Calculated properties

At the AM05 level, orthorhombic N2NbV (No. 25) (+1.6% equibiaxial strain in (001), other strain components zero) shows a theoretical energy gap of 0.00 eV.
At the WC level, cubic ordered K0.5Na0.5ZnF3 (No. 225) (at 6 GPa) shows a theoretical energy gap of 3.54 eV.
According to DFT-HSE06, monoclinic CrKP2S7 (No. 5) has a theoretical energy gap of 2.94 eV.
According to DFT-r2SCAN, HfNbN2 (Imma) (at 10 GPa) has an electronic density of states near the Fermi level (within about 0.4 eV) of 0.351 states/eV per atom.
According to DFT-r2SCAN, moissanite-6H (CSi) (initial space group P63mc, form 2) has an energy per atom referenced to the P3m1 structure of -0.27 meV atom⁻¹.
According to vdW-DF2, trigonal Ni3PtSiSn (No. 156) (remark: doubtful: it includes the strain energy of another functional's geometry) has a formation energy per atom of 0.04 eV per atom.
At the DFT-PBEsol level, monoclinic ordered Zr0.5Ti0.5N (No. 12) shows an electronic density of states near the Fermi level (within about 0.2 eV) of 0.407 states/eV per atom.
At the DFT (LDA) level, a 2D slab of AsBi2Sb3Se4Te5 (uniaxial strain εxx = +1.2%, x ∥ shortest lattice vector) shows an in-plane transverse strain of -0.304 %.
At the DFT-r2SCAN level, BaSeS (Cc) shows a frequency of the lowest Γ-point optical mode (negative values denote imaginary frequencies) of 54.96 cm^-1.
At the DFT-PBEsol level, hexagonal CdSe shows a cell volume per atom of 28.3 Å³/atom. In experiments on it, the volume is 28.05 Å³/atom (diffraction).
According to DFT (LDA), monoclinic S2Se2SnZr (No. 8) (under biaxial strain of -1.2% in the (100) plane) has a cell volume per atom of 22.8 Å³/atom.
At the DFT-PBEsol level, Sc5GaN6 (C2/m) (on the lattice of Sc5InN6) shows a mean nearest-neighbour (NN) spacing of 2.228 angstrom and a mean distance between the gallium site and the 6 closest atoms of 2.232 angstrom.
According to DFT-HSE06, hexagonal N2O2WY2 (No. 187) (at 2.5 GPa) has a theoretical energy gap of 0.00 eV.
According to rSCAN, hexagonal CoIr (No. 194) (under biaxial strain of +3.6% in the (0001) plane) (remark: not the ground state; doubtful: the k-mesh, or the interpolation on it, may be too coarse) has an electronic density of states near the Fermi level (within about 0.2 eV) of 0.831 states/eV per atom, an average vF of 3.864 10⁵ m/s and a spin polarization around the Fermi energy of -55.25 %.
According to DFT-HSE06, tetragonal Ruddlesden-Popper Hf2O7Sr3 (No. 139) (at 3 GPa) has a theoretical direct band gap of 5.508 eV.
At the DFT-PBEsol level, monoclinic ordered Hf0.5Ti0.5O2 (No. 12) (under biaxial strain of +0.8% in the (001) plane) shows a unit-cell edge length a of 10.84 angstrom, a cell parameter along the b axis of 3.909 angstrom, a c lattice constant of 7.710 angstrom, a crystal density of 6.354 g/cm^3, a mean nearest-neighbour (NN) spacing of 1.963 angstrom and a shortest Ti nearest-neighbour distance of 1.925 angstrom. Experiment gives unstrained Hf0.5Ti0.5O2 (Pbcn) a density of 7.21 g/cm³.
At the DFT-PBE level, ZrTi3Si8 (C222) (+1.5% biaxial strain in the (001) plane) shows a unit-cell edge length a of 8.519 angstrom, a cell parameter along the b axis of 8.809 angstrom, a c lattice constant of 4.859 angstrom, a crystal density of 4.185 g/cm^3, a mean nearest-neighbour (NN) spacing of 2.584 angstrom and a shortest Ti nearest-neighbour distance of 2.575 angstrom.
At the HSE03 level, orthorhombic ordered Ge0.5Si0.5O2 (No. 65) shows a theoretical energy gap of 4.41 eV.
According to DFT-PBE, rhombohedral ordered Ba0.5Ca0.5FBr (No. 160) (remark: doubtful: it includes the strain energy of another functional's geometry) has a formation energy per atom of -2.97 eV per atom.
At the DFT-PBE level, monoclinic B4N3P (No. 8) shows a cell volume per atom of 7.4 Å³/atom.
According to DFT (LDA), hexagonal Co6NiPt (No. 187) has an electronic density of states near the Fermi level (within about 0.2 eV) of 0.742 states/eV per atom, a spin polarization around the Fermi energy of -51.09 % and a maximum spin magnetic moment on a single atom of 1.667 μB.
At the PBE0 level, rhombohedral ordered ScGa0.5Al0.5O3 (No. 146) shows a theoretical energy gap of 6.95 eV.
At the DFT-PBE level, cubic ordered In0.75Ga0.25P (No. 215) shows a frequency of the lowest Γ-point optical mode (negative values denote imaginary frequencies) of 65.97 cm^-1.
At the rev-vdW-DF2 level, hexagonal TaTe4W (No. 187) shows a unit-cell edge length a of 3.605 angstrom, a c lattice constant of 13.96 angstrom, a crystal density of 9.249 g/cm^3, a mean nearest-neighbour (NN) spacing of 2.770 angstrom, a shortest W nearest-neighbour distance of 2.749 angstrom and a maximum distance from W to its first-shell neighbors of 2.749 angstrom.